First-principles data

magnesium metagermanate ilmenite | HSE06 | calculated minimum direct band gap: 6.15 eV | calculated band gap in the presence of spin-orbit coupling: 6.00 eV | density: 4.97 g/cm³ | decomposition energy ΔEd (compound minus competing phases): 14 meV/atom; vs experimental value: density = 4.97 g/cm³ (ilmenite); MgGeO3 (Pbca): optical gap = 5.68 eV (polycrystal, 295 K, diffuse reflectance)
Rh2As (Pnma), interstitial C | r²SCAN | C binding energy (one added atom): -2.06 eV | relaxation volume Ω_rel of an interstitial carbon atom: 16.9 Å^3 | net spin moment change of the simulation cell after inserting one carbon atom: 0.00 Bohr magnetons
Cd(C4H4N2)(SCN)2 (No. 11) | DD-RSH-CAM with spin-orbit coupling | calculated band-gap energy: 5.4 eV
Sc16GaGe7Se32 (P-43m) | HSEsol | net magnetization: 0.0 μB/atom
Ti4C2ON (R-3m) | r²SCAN | formation energy: -1.7 eV/atom
thallium iridate pyrochlore(110) | r²SCAN | vacuum work function: 5.3 eV
LaAl4 (No. 139) | r2SCAN+rVV10, harmonic | minimum optical phonon frequency at q = 0 (r2SCAN, imaginary given as negative): 112 1/cm | highest zone-centre mode frequency from r²SCAN, neglecting LO–TO splitting: 374 1/cm | lowest cell-doubling phonon frequency (r2SCAN, negative if imaginary): 44 1/cm | frequency of the leading phonon instability in r²SCAN (negative, 0 if no mode is unstable): 0 1/cm | maximum phonon frequency (r2SCAN): 391 1/cm | centre of gravity of the r²SCAN vibrational density of states: 210 1/cm
olivine-type Ca2GeS4 | HSE06 | formation energy: -1.5 eV/atom
Ba2NbO4(001) (No. 139) | RPBE | DFT-RPBE adsorption energy E_ads of N: 2.29 eV
V2Ru3Be(11-20) (No. 164) | r²SCAN | surface energy per unit area: 3.0 J/m2
Ag2MgSiSe4 (I-42m) | HSE06 | mean atomic volume: 25 Å³/atom
CdGa4As4Se (No. 160) | r²SCAN | net magnetization: 0.0 μB/atom
CaHf4N6 (No. 12), neutral vacant nitrogen site, N-rich | r²SCAN | formation energy: 4.0 eV
Hf2N (P42/mnm) | r2SCAN+rVV10 | formation energy: -1.4 eV/atom
Ti3Ta2MoB4(100) (No. 38) | r²SCAN | surface energy per unit area: 3.4 J/m2
AgHgS(201) (No. 12) | the study of adsorption in HSE06+D4 (starting from r2SCAN's structures) | ΔE_ads(CO) at the HSE06-D4 level: -0.22 eV
Ti6Ge5 (No. 72) | r2SCAN+rVV10 | density: 6.24 g/cm³ | decomposition energy ΔEd (compound minus competing phases): 13 meV/atom | atomization energy per atom: 5.27 eV/atom | density of states at the Fermi level: 0.85 per eV per atom
Y4CdS2 (No. 63) | GGA-PBEsol | average surface energy γ_avg of the Wulff particle: 1.022 J/m2 | fraction of the Wulff shape covered by the predominant {hkl} family: 51 % | Wulff shape flatness: 1.04 | elongation ratio of the Wulff shape: 1.09 | Wadell sphericity of the Wulff polyhedron: 0.90 | nanoparticle formation energy (size 5 nm): -1.156 eV/atom
LiGaSnSe4 (No. 82) | r2SCAN+rVV10 | K0: 29 GPa
Ba8AuTa7O16N8 (No. 99) | r²SCAN | largest site-resolved magnetic moment: 0.66 Bohr magnetons | magnetization: 0.00 T | min(E_non-FM) − EFM: -50 meV per magnetic atom
C14 Laves phase KAu2 (No. 194) | r²SCAN | density: 10.53 g/cm³ | decomposition energy ΔEd (compound minus competing phases): -1 meV/atom | atomization energy per atom: 2.90 eV/atom | density of states at the Fermi level: 0.22 per eV per atom
Ge3Sb2O9 (No. 176) | r2SCAN, of the electrons alone, at long wavelengths | birefringence: 0.067 | refractive index n: 1.884
Ta5Co (No. 65) | r²SCAN | net magnetization: 0.0 μB/atom
MAX-phase Ta2GaC, pH: 7 | a Pourbaix diagram (r2SCAN, with tabulated energies of ions and oxides) | thermodynamic driving force for aqueous decomposition at pH 7 and a potential of 1.23 V: 6.79 eV/atom | fraction of atoms, not counting oxygen and hydrogen, that pass into solution or the gas phase at pH 7 and a potential of 1.23 V: 25 % | volume of oxygen-bearing solid decomposition products relative to the original volume at 1.23 V and pH 7: 1.9
chalcopyrite cadmium silicon arsenide | derived from a search for surface states (r2SCAN+rVV10) (remark: may differ on a face or cut of like energy) | surface-to-bulk band gap ratio (semilocal DFT): 73 %
Ni2Mn3O8 (No. 12) | GGA-PBEsol | calculated minimum direct band gap: 0.41 eV
Ba3Ru2O7 (I4/mmm) | r2SCAN+U | formation energy: -2.1 eV/atom
Bi3InNb12O36 (No. 8) | r2SCANh | calculated band-gap energy: 3.5 eV
V3Ru4Si (No. 166) | r²SCAN | mean atomic volume: 13 Å³/atom
LaNb7O12 (No. 14) | DD-r2SCANH with spin-orbit coupling | Eg^dir − Eg (DD-r2SCANH): 0.00 eV
rock-salt SrSe (Fm-3m) | r2SCAN+rVV10 | modulus of elasticity in shear: 31 GPa | Young's modulus of elasticity: 76 GPa
sodium indium tungstate (NaInW2O8) (No. 13) | r²SCAN | mean atomic volume: 12 Å³/atom; vs experimental value: volume = 12.27 Å³/atom (diffraction)